Q: What does HSE give for tetragonal ordered Hg0.2Cd0.8Te (I-4, tetragonal)?
A: The calculated min. direct gap is 1.24 eV.
When Hg0.2Cd0.8Te (alloy, F-43m) is measured, the band gap is 1.05 eV (300 K, optical transmission).